Computed values

When La2YCd in P4/mmm, #123 is calculated with LDA, the calculated energy band gap is 0.0 eV.
We ran r2SCAN on La2AgIn3 in P3m1 (at 4.5 GPa) and found that its calculated energy band gap is 0.0 eV.
We ran HISS on In4Al4NAs7 in R3m, #160 (P = 2 GPa) and found that its calculated energy band gap is 0.4 eV.
We ran rev-vdW-DF2 on ZnSiPBi in I212121 and found that its calculated energy band gap is 0.0 eV.
We ran HSE06 on zinc-blende magnesium selenide (+1.2% equibiaxial strain in (001)) and found that its calculated energy band gap is 3.6 eV. In experiments on unstrained MgSe (zinc blende, F-43m), the band gap is 4.05 eV (300 K).
We ran HISS+SOC on MgZn2Te3 in Cmc21, #36 and found that its calculated energy band gap is 2.6 eV.
We ran r²SCANh on ScNbO4 (scandium niobate) in I41/a, #88 (keeping the YNbO4 lattice) and found that its calculated energy band gap is 4.7 eV. Measurements on unstrained ScNbO4 (monoclinic wolframite-type, P2/c) find a band gap of 4.8 eV (powder, UV-vis diffuse reflectance).
When CaCuO2 in P4/mmm, #123 (+2% equibiaxial strain in (100)) is calculated with HSE06, the calculated energy band gap is 0.0 eV. In the lab, unstrained CaCuO2 (P4/mmm) shows a band gap of 1.5 eV.